Simulation summary

Task: estimate the DFT (LDA) result for neutral Li at an interstitial site in NaAgSe (space group P4/nmm) (24-atom cell).
Answer: maximum atomic displacement in the host lattice 0.292 Å

Q: What does DFT-PBE give for Hf₂VN₃ (space group P-3m1)?
A: The electronic DOS in a window of about ±0.4 eV centered on the Fermi energy is 0.482 states/eV per atom.

Task: estimate the vdW-DF-C09 result for the (111) surface of L12 Ni3Fe (space group Pm-3m) (4.0 Å film).
Answer: workfunction 5.05 eV

Q: What does DFT-PBEsol give for magnesium metagermanate (space group C2/m)?
A: The unit cell dimension a is 12.68 Å, the cell parameter along the b axis is 3.046 Å, the c is 5.820 Å, the ρ is 4.375 g/cm^3, the average nearest-neighbor distance is 1.817 Å and the cell angle beta (conventional cell) is 101.8 deg.
In experiments on MgGeO3 (ilmenite, R-3), the density is 4.97 g/cm³.

Task: estimate the DFT-r2SCAN result for a neutral As vacancy in Mo₅As₄ (space group I4/m) (27-atom cell).
Answer: avg. 1NN radial relaxation around the defect (+ outward, − inward) 0.025 Å and maximum atomic displacement in the host lattice 0.108 Å

Task: estimate the PBE0 result for Na₂PdC₂ (space group P-3m1) (under -2% of biaxial strain in the (0001) plane (on the ordered crystal's own axes)).
Answer: calculated max. energy gap near EF 2.093 eV and calculated E_gap (HOMO-LUMO) 2.093 eV
Measurements on unstrained Na2PdC2 (P-3m1) find a smallest direct gap of 2.09 eV (powder, diffuse reflectance).

Task: estimate the SevenNet-l3i5 (machine-learned potential) result for Hf-site Sc in ordered Hf₀.₅Ti₀.₅Si₂ (space group P-1) (1 in 6).
Answer: energy of substitution 0.10 eV

Task: estimate the PET-OMAD-S (machine-learned potential) result for LiPd2Sn (space group Fm-3m).
Answer: enthalpy of formation -0.67 eV per atom

Task: estimate the DFT-HSE06 result for a neutral N vacancy in willemite-II silicon nitride (28-atom cell).
Answer: calculated max. energy gap near EF 2.596 eV, calculated E_gap (HOMO-LUMO) 0.000 eV, total spin magnetic moment of the cell 1 Bohr magnetons and largest atomic spin magnetic moment 0.097 Bohr magnetons
Experiment gives undoped Si3N4 (amorphous) a band gap of 5.0 eV (298 K).

Task: estimate the PBE+D3(BJ) result for a free-standing 2D crystal of ordered PtS₀.₅Te₀.₅ (space group R3m) (2 layers) (remark: doubtful).
Answer: workfunction 4.60 eV

Q: What does DFT-PBEsol give for a neutral Al vacancy (next to 1 Ag and 11 Al) in AgAl6 (space group C2/m) (28-atom cell)?
A: The electronic DOS in a window of about ±0.4 eV centered on the Fermi energy is 0.419 states/eV per atom.

Task: estimate the HSE06@PBE result for a Sr₃GaN₃(0001) slab (space group P6₃/m) (13.4 Å film).
Answer: EA 2.59 eV

Task: estimate the DFT-r2SCAN result for a Nb₂CSb MAX phase(11-20) slab (8.3 Å film).
Answer: electronic DOS in a window of about ±0.2 eV centered on the Fermi energy 0.579 states/eV per atom

Q: What does DFT (LDA) give for S substituting for As (site 3 of 4) in Al6PAs4Sb (space group P3m1) (1 in 16) (remark: doubtful: it includes the strain energy of another functional's geometry)?
A: The energy of substitution is -0.14 eV.

Q: What does DFT-PBEsol give for an α-AuTi₃(111) slab (space group Pm-3m) (13.9 Å film)?
A: The electronic DOS in a window of about ±0.2 eV centered on the Fermi energy is 1.609 states/eV per atom.

Task: estimate the DFT-PBE result for Zn-site Mn (site 1 of 2) in ordered Mg₀.₂₅Zn₀.₇₅O (space group Amm2) (1 in 12).
Answer: unit cell dimension a 3.302 Å, cell parameter along the b axis 7.924 Å, c 7.930 Å, average of the 4 shortest interatomic distances from the doping site 2.050 Å and volume change per atom 0.551 %